We ran HSE06@PBE on Li2GaAlO4 [C2221, no. 20] and found that its calculated min. direct gap is 5.516 eV. When matlockite-type BaFI [P4/nmm, no. 129] is calculated with HSE06@PBE, the calculated min. direct gap is 4.812 eV. We ran PBE0 on KScBr4 [Cmmm] (+4.5% shear strain between [001] and [100]) and found that its calculated min. direct gap is 4.519 eV. We ran PBE on LuNbO4 (lutetium orthoniobate) [P-4m2, no. 115] (at 10 gigapascals) and found that its calculated min. direct gap is 2.006 eV. When Cd7HgSe6Te2 [Amm2] is calculated with HSE06@PBE, the calculated min. direct gap is 0.978 eV. We ran PBE on a sheet of BiInTe3 and found that its calculated min. direct gap is 0.957 eV. We ran B3LYP on BaF2 (barium difluoride) [Fm-3m, no. 225] (cell parameters taken from SrF2) and found that its calculated min. direct gap is 9.836 eV. As measured, unstrained BaF2 (fluorite, Fm-3m) has a smallest direct gap of 11.0 eV (single crystal, Γ15-Γ1 interband transition, above exciton peak, reflection spectra). We ran PBEsol on Ca2BiNbO6 [Amm2, no. 38] and found that its calculated min. direct gap is 3.213 eV. We ran LDA on Sb2Te2S [R3m, no. 160] and found that its calculated min. direct gap is 0.441 eV. When SiGe5N8 [Pm] (+2.25% shear strain between [010] and [001]) is calculated with HSE06@PBE, the calculated min. direct gap is 4.029 eV. When γ-gallium monoselenide [R3m, no. 160] (-1.6% (0001) biaxial strain) is calculated with PBE+D3(BJ), the calculated min. direct gap is 1.177 eV. Measurements on unstrained GaSe (R3m) find a band gap of 2.1 eV (Photoluminescence). When Al2Ga2P3As [Pm, no. 6] is calculated with HSE06@PBE, the calculated min. direct gap is 2.136 eV. We ran r2SCAN on rock-salt lithium chloride [Fm-3m, no. 225] (+2% (110) biaxial strain) and found that its calculated min. direct gap is 7.021 eV. When unstrained LiCl (NaCl structure, Fm-3m) is measured, the band gap is 9.4 eV. When a sheet of NbReS4 is calculated with PBE, the calculated min. direct gap is 1.523 eV. When Cu2InGaO4 [Pnnm, no. 58] is calculated with GLLB-SC, the calculated min. direct gap is 1.611 eV. We ran PBE on MgCd2ZnTe4 [Cm, no. 8] (-1% (001) biaxial strain) and found that its calculated min. direct gap is 1.001 eV.